When the yttrium indium tantalum oxide YInTa2O8 (P2) (on the lattice of LaYTa2O8) is calculated with r2SCAN meta-GGA, the calculated band-gap energy is 3.68 eV.
We ran BEEF-vdW on Hf3C2Sb (P63/mmc) and found that its calculated band-gap energy is 0.00 eV.
We ran GGA-PBEsol on MgMnCoPt (P-42m) (+1% biaxial strain in the (100) plane) and found that its calculated band-gap energy is 0.00 eV.
We ran HSE06@PBE on H3GaNF3 (Aem2) (+2.25% biaxial strain in the (010) plane) and found that its calculated band-gap energy is 7.47 eV.
When B-Ta2O5 (+1% biaxial strain in the (001) plane) is calculated with evGW0@r2SCAN, the calculated band-gap energy is 4.84 eV. Experimentally, unstrained Ta2O5 (Amm2) has a band gap of 4.0 eV (powder, diffuse reflectance).
When intermetallic TiNi2Pt (P4/mmm) (+3% biaxial strain in the (001) plane) is calculated with HSE06 hybrid DFT, the calculated band-gap energy is 0.00 eV.
When the zinc oxide ZnO (+2.25% shear strain between [11-20] and [1-100]) is calculated with GGA-PBEsol, the calculated band-gap energy is 0.70 eV. As measured, unstrained ZnO (P63mc) has a band gap of 3.4 eV (0 K).
We ran HSE06 hybrid DFT on GaAl2Bi3 (P3m1) (on the lattice of GaAl2Sb3) and found that its calculated band-gap energy is 0.23 eV.